First-principles data

InCr(BO3)2 (space group R-3, #148); r2SCAN meta-GGA; enthalpy of formation: -2.41 eV atom⁻¹
1T-GeS2 (space group P-3m1); PBEsol, with HSE06's band energies; percentage of n-type resistivity due to acoustic-phonon scattering, rounded to the nearest 5%: 10 %; electron momentum relaxation time: 18 fs; mobility of electrons along the most favourable axis, calculated with full matrix elements: 100 cm2/V·s; magnitude of the Seebeck coefficient at an electron concentration of 10¹⁸ cm⁻³ in that model: 500 μV/K; conduction-band density-of-states mass from the HSE06 band structure: 1.76 m_0; basal-plane electron mobility: 100 cm2/V·s
Li2Mg2Si5O13 (space group P-1, #2); r2SCAN meta-GGA; enthalpy of formation: -2.94 eV atom⁻¹
Bi3ScMo2O12 (space group C2/c, #15); HSE06 with spin-orbit coupling where it matters, over all directions; CBM effective mass: 5.46 m_0
Heusler YCu2In; r2SCAN meta-GGA; V/N: 17.9 Å^3/atom; vs measured: volume = 17.98 Å³/atom (diffraction)
Sr3Ni4Cu2P6 (space group Immm, #71); r2SCAN meta-GGA; incompressibility: 85 GPa
perovskite NdMnO3; r²SCAN+U (remark: 4f levels left out); theoretical E_g: 0.18 eV
YTaCo4B4 (space group P4/mmm, #123); the Boltzmann equation for a metal (r²SCAN, scaled by Ziman's formula, with PBEsol's spin-orbit correction); ρ_ph(77 K) from Ziman's formula (r2SCAN, with any SOC correction): 3.40 μΩ·cm